Computed values

- Mo2SSe3 (#164): r2SCAN+rVV10 calculated smallest direct gap 1.541 eV
- SnSi5 (Imm2), -3% biaxial strain in the (001) plane, other dimensions held: DFT-PBEsol (remark: without LO-TO splitting) highest zone-center phonon frequency 533 cm-1
- Hf4SiC (#74): PET-OMAD-S (machine-learned potential) (remark: without LO-TO splitting) highest zone-center phonon frequency 563 cm-1
- CdZn3S3Se (#156), +1.5% (0001) biaxial strain: vdW-DF volume 24.8 Å³/atom
- WSSe (#164): GFN1-xTB (tight binding) volume 17.9 Å³/atom
- Si2SnGe (#115): DFT (LDA) volume 23.8 Å³/atom
- LaYBr3Cl3 (#174), +1.5% (0001) biaxial strain: DFT (LDA) (remark: doubtful) hole mass (harmonic mean over directions) 1.013 m_e
- Al2PAs (#160): HSE06@PBE calculated smallest direct gap 2.997 eV
- SnGe9Si6 (#156): PET-MAD-S 1.6 (machine-learned potential) lowest optical phonon at the zone centre (negative if imaginary) 31.63 cm⁻¹
- Na2Zn (I4/mcm): DFT-PBE volume 27.3 Å³/atom
- tin zinc oxide (SnZnO2) (#11): DFT (LDA) hole mass (harmonic mean over directions) 1.299 m_e
- InGaSeTe (Ima2): DFT-PBEsol formation energy -0.26 eV/atom
- MoAg (Cmmm): MACE-MPA-0 (machine-learned potential) (remark: without LO-TO splitting) highest zone-center phonon frequency 173 cm-1
- HfTiSbP (#164), ordered, space group P3m1, 10% unlike pairs: DFT-r2SCAN volume 19.3 Å³/atom
- vanadium tantalum silicide (VTaSi4) (#38): PET-OMAD-S (machine-learned potential) volume 13.6 Å³/atom
- lithium niobium bismuth oxide (Li2NbBiO6) (#146): DFT-PBE volume 12.3 Å³/atom
- Ta2As3 (C2/m): DFT-PBEsol (remark: doubtful: the average over energy may be far from the value at the Fermi level itself, and can even change the other way) density of states within about 0.2 eV of the Fermi level 0.408 states/eV per atom
- GeSn4C (#156): LAK volume 28.3 Å³/atom
- cesium fluoride (CsF) (#225), at the lattice parameters of TlF: rVV10 hole mass (harmonic mean over directions) 1.348 m_e
- magnesium scandium gallium oxide (MgScGaO4) (#74): DFT-PBEsol static dielectric constant 12.8
- LiZn4PBi2 (#123): DFT-PBE (remark: doubtful) density of states within about 0.2 eV of the Fermi level 0.152 states/eV per atom
- CuZr2 (C2/m), -2.4% biaxial strain in the (010) plane: EAM (force field) volume 19.2 Å³/atom; vs measured: unstrained CuZr2 (I4/mmm): volume = 19.33 Å³/atom (diffraction)
- Ag2NiGeO4 (#25), biaxially strained by +2% in the (001) plane, cell otherwise fixed: vdW-DF2 density of states within about 0.2 eV of the Fermi level 0.251 states/eV per atom, spin polarisation near the Fermi level 47.37 %, largest spin moment on one atom 0.792 μB
- tantalum niobium oxide (TaNbO5) (#26): SevenNet-0 (machine-learned potential) volume 12.9 Å³/atom